Computed values

With PBEsol, we obtain for ordered Cd0.125Zn0.875S (P3m1) (remark: without LO-TO splitting) a maximum zone-center phonon frequency (no LO-TO splitting) of 346 cm^-1.

With LDA, we obtain for GeHfPd (F-43m) (remark: without LO-TO splitting) a maximum zone-center phonon frequency (no LO-TO splitting) of 213 cm^-1.

Calculations on ClH3O (R3m) with r²SCAN+D3(BJ) (remark: without LO-TO splitting) yield a maximum zone-center phonon frequency (no LO-TO splitting) of 2972 cm^-1.

With r2SCAN, we obtain for CdKO4P (I-4) (remark: without LO-TO splitting) a maximum zone-center phonon frequency (no LO-TO splitting) of 1021 cm^-1.

Calculations on O8P2PbZr (P-3m1) (constrained to the BaZrP2O8 lattice) with LDA (remark: without LO-TO splitting) yield a maximum zone-center phonon frequency (no LO-TO splitting) of 1175 cm^-1.

Calculations on SSe2TeZn4 (R3m) with PBEsol (remark: without LO-TO splitting) yield a maximum zone-center phonon frequency (no LO-TO splitting) of 307 cm^-1.

With PET-OMat-S (machine-learned potential), we obtain for AsIn6P2Sb3 (P3m1) (remark: without LO-TO splitting) a maximum zone-center phonon frequency (no LO-TO splitting) of 286 cm^-1.

Calculations on PdBaAs (P-6m2) with PBEsol (remark: without LO-TO splitting) yield a maximum zone-center phonon frequency (no LO-TO splitting) of 211 cm^-1.

With r2SCAN, we obtain for VRu2Zn (P4/mmm) (at 16 GPa) (remark: without LO-TO splitting) a maximum zone-center phonon frequency (no LO-TO splitting) of 297 cm^-1.

Calculations on Cd2Mg4Se5Te (P1) (+2% uniaxial strain parallel to [001]) with r2SCAN (remark: without LO-TO splitting) yield a maximum zone-center phonon frequency (no LO-TO splitting) of 292 cm^-1.

Calculations on SrZnOTe (P63mc) with PBEsol (remark: without LO-TO splitting) yield a maximum zone-center phonon frequency (no LO-TO splitting) of 570 cm^-1.

With PET-OMAD-S (machine-learned potential), we obtain for PdSb3Ti2 (P-4m2) (remark: without LO-TO splitting) a maximum zone-center phonon frequency (no LO-TO splitting) of 233 cm^-1.

Calculations on As2Ga4NSb (I-42m) with MACE-MPA-0 (machine-learned potential) (remark: without LO-TO splitting) yield a maximum zone-center phonon frequency (no LO-TO splitting) of 340 cm^-1.

With PBEsol, we obtain for SnGe3S2Se2 (R3m) (-1.5% biaxial strain in the (0001) plane, other dimensions held) (remark: without LO-TO splitting) a maximum zone-center phonon frequency (no LO-TO splitting) of 256 cm^-1.

With r2SCAN, we obtain for CuLiZr4 (Cmmm) (remark: without LO-TO splitting) a maximum zone-center phonon frequency (no LO-TO splitting) of 410 cm^-1.

Calculations on rubidium hexafluorobromate (RbBrF6) (R-3m) (+1.5% (10-10) biaxial strain) with r2SCAN (remark: without LO-TO splitting) yield a maximum zone-center phonon frequency (no LO-TO splitting) of 562 cm^-1. As measured, unstrained RbBrF6 (R-3) has a highest zone-centre phonon of 564 cm⁻¹ (powder, Raman spectroscopy at room temperature).

With HSE06, we obtain for Ag2CaSnCl6 (R3) (remark: without LO-TO splitting) a maximum zone-center phonon frequency (no LO-TO splitting) of 228 cm^-1.

With MACE-MPA-0 (machine-learned potential), we obtain for HfNa2O6Te (R-3) (remark: without LO-TO splitting) a maximum zone-center phonon frequency (no LO-TO splitting) of 779 cm^-1.

With PBEsol, we obtain for Pb5SiC2 (R3m) (remark: without LO-TO splitting) a maximum zone-center phonon frequency (no LO-TO splitting) of 500 cm^-1.

With r2SCAN, we obtain for anti-CdI2-type dititanium oxide (+2% [1-100] uniaxial strain, lateral dimensions fixed) (remark: without LO-TO splitting) a maximum zone-center phonon frequency (no LO-TO splitting) of 484 cm^-1.

Calculations on PbSe3TeZn3 (P3m1) (constrained to the CdZn3Se3Te lattice) with r2SCAN (remark: without LO-TO splitting) yield a maximum zone-center phonon frequency (no LO-TO splitting) of 230 cm^-1.

With LDA, we obtain for cobalt(II) telluride (CoTe) (P6_3/mmc) (remark: without LO-TO splitting) a maximum zone-center phonon frequency (no LO-TO splitting) of 257 cm^-1.

With r2SCAN, we obtain for CaSn2Se3 (Immm) (remark: without LO-TO splitting) a maximum zone-center phonon frequency (no LO-TO splitting) of 186 cm^-1.

With LDA, we obtain for InSrZn2 (F-43m) (constrained to the SrMg2In lattice) (remark: without LO-TO splitting) a maximum zone-center phonon frequency (no LO-TO splitting) of 135 cm^-1.